Calculated properties

At the r²SCAN level, ordered In0.5Al0.5N (space group P3m1) shows a compression modulus of 169 GPa.
According to PET-OMAD-S+D3(BJ) (machine-learned potential), Al4As6B3N (space group R3m) has a compression modulus of 96 GPa.
According to PET-MAD-S 1.6 (machine-learned potential), YSi2 (space group P6/mmm) (on the lattice of YGa2) has a compression modulus of 64 GPa.
According to PET-MAD-S 1.6 (machine-learned potential), ordered MgSe0.75Te0.25 (space group P3m1) has a compression modulus of 44 GPa.
At the MACE-MPA-0 (machine-learned potential) level, scandium orthoaluminate (ScAlO3) (space group R3c) shows a compression modulus of 180 GPa. In experiments on ScAlO3 (Pnma), the bulk modulus is 218 GPa (isothermal equation of state from diffraction to 5.2 GPa).
At the rigid-ion Morse (force field) level, Al2CaO6Zr (space group P4/mmm) shows a compression modulus of 214 GPa.
At the optB88-vdW level, AsCd2I (space group R3m) shows a compression modulus of 29 GPa.
According to SevenNet-l3i5 (machine-learned potential), AlCu6Ge (space group Pmm2) has a compression modulus of 136 GPa.
According to SevenNet-l3i5 (machine-learned potential), As2Ga7P4Sb (space group Cm) has a compression modulus of 64 GPa.
At the PET-MAD-S 1.6 (machine-learned potential) level, HfTiN2 (space group P-6m2) shows a compression modulus of 234 GPa.
At the GGA-PBEsol level, NbAsO5 (space group P4/nmm) shows a compression modulus of 105 GPa.
According to MACE-MPA-0 (machine-learned potential), NbO8TaY2 (space group C2) has a compression modulus of 141 GPa.